First-principles data

Calculations on L12 NbRu3 (Pm-3m) with r2SCAN yield a bulk modulus of 285 GPa.
Calculations on α-SnO (P4/nmm) with r2SCAN+rVV10 yield a theoretical band gap of 0.23 eV. In the lab, it shows a band gap of 0.7 eV.
With WC, we obtain for CuAu-ordered Ga0.5Al0.5As (+1% biaxial strain in the (001) plane) a theoretical smallest direct gap of 0.642 eV.
With PBEsol, we obtain for monoclinic ZrO2 a volume of 11.6 Å³/atom. Experiment gives it a volume of 11.70 Å³/atom (diffraction).
Calculations on Li4Fe3NiO8 (R-3m) with r2SCAN yield a largest spin moment on one atom of 4.040 μB.
With PBE, we obtain for ordered Ga1.5Al0.5O3 (R32) (R32 order with 50% unlike pairs) an energy relative to the R3 order of 6.070 meV/atom.
Calculations on NbV2MoS6 (R3) with r2SCAN (remark: doubtful: it relaxed to a cell whose proportions differ from the given one's by over 8%) yield a volume of 17.7 Å³/atom.
With r2SCAN, we obtain for RuFeS4 (P2/m) a lowest optical phonon at the zone centre (negative if imaginary) of 184.2 cm⁻¹.